Calculated properties

formula  space group  case  theory  remark  result  measured
HfZrTiS6  Cm  -  HSE06+D3  -  theoretical band gap 1.37 eV  -
WSSe  P-6m2  iron dopant on a tungsten site (Fe(W)) (next to 6 S), 1 in 8  rev-vdW-DF2  -  net spin moment of the cell 2.002 μB; largest spin moment on one atom 1.770 μB  -
Pb2SSe  P4/nmm  (101) surface, 12.3 Å film  LDA  -  theoretical band gap 0.71 eV  bulk PbS0.5Se0.5 (alloy, Fm-3m): band gap 0.33 eV (300 K)
ordered K0.5Rb1.5TeBr4I2  Pm  -  HSE  -  density 3.859 g/cm³; mean distance to the nearest neighbour 2.948 Å; lattice constant a 8.130 Å; lattice constant b 7.889 Å; lattice constant c 11.40 Å; β of the conventional cell 91.77 °  -
ordered K2AgAuSe0.5S1.5  Imm2  -  r²SCAN  -  mean distance from Se to its 3 nearest neighbours 2.615 Å  -
Mg4Au3Cu  R-3m  neutral antisite magnesium on the copper sublattice (Mg(Cu)), 32-atom cell, from the pure elements  GGA-PBEsol  -  formation energy -0.06 eV  -
Mn6FeCo5(001)  Immm  5.9 Å film  PET-OMat-S (machine-learned potential)  -  surface energy 2.41 J/m2  -
SrCu2O2  I4_1/amd  -  r²SCAN-L  -  theoretical widest gap near the Fermi level 2.038 eV; theoretical gap between filled and empty levels 2.038 eV  band gap 3.3 eV (298 K)
BaY2NiO5(100)  Immm  5.6 Å film  HSE  not the ground state  mean distance to the nearest neighbour 2.162 Å; distance between the film's outermost nuclei 4.318 Å; shortest distance between two atoms 1.905 Å  -
Ti2ZnSn  P4/mmm  neutral tin monovacancy (V(Sn)), 32-atom cell, from the pure elements  LDA  doubtful: it includes the strain energy of another functional's geometry  formation energy 3.40 eV  -
YRh2GaSi  P4/nmm  -  GGA-PBEsol  -  density of states within about 0.2 eV of the Fermi level 0.613 states/eV per atom; shear modulus (Hill average) 45.37 GPa; Young's modulus (Hill average) 124.2 GPa; elastic constant C11 198.3 GPa; elastic constant C12 138.6 GPa; elastic constant C13 135.8 GPa  -
ordered SrSi0.25Ge0.75F  Pm  -  GGA-PBEsol  -  volume 20.3 Å³/atom  -
Cr2CoB2(101)  P4/mbm  6.5 Å film  GGA-PBEsol  doubtful  density of states within about 0.2 eV of the Fermi level 1.020 states/eV per atom; spin polarisation near the Fermi level 12.91 %; largest spin moment on one atom 1.963 μB  -
Ga3As2Sb  P31m  (10-10) surface, 12.3 Å film  rSCAN  doubtful: it includes the strain energy of another functional's geometry  surface energy 0.50 J/m2  -
TaPd2Zn(110)  P4/mmm  4.0 Å film  mBEEF  -  density of states within about 0.2 eV of the Fermi level 0.744 states/eV per atom  -
IrPtNi2Al4  Cm  Pd substituting for Ni (next to 8 Al, 4 Ir, 1 Ni and 1 Pt), 1 in 8  HSE  -  density of states within about 0.4 eV of the Fermi level 0.302 states/eV per atom  -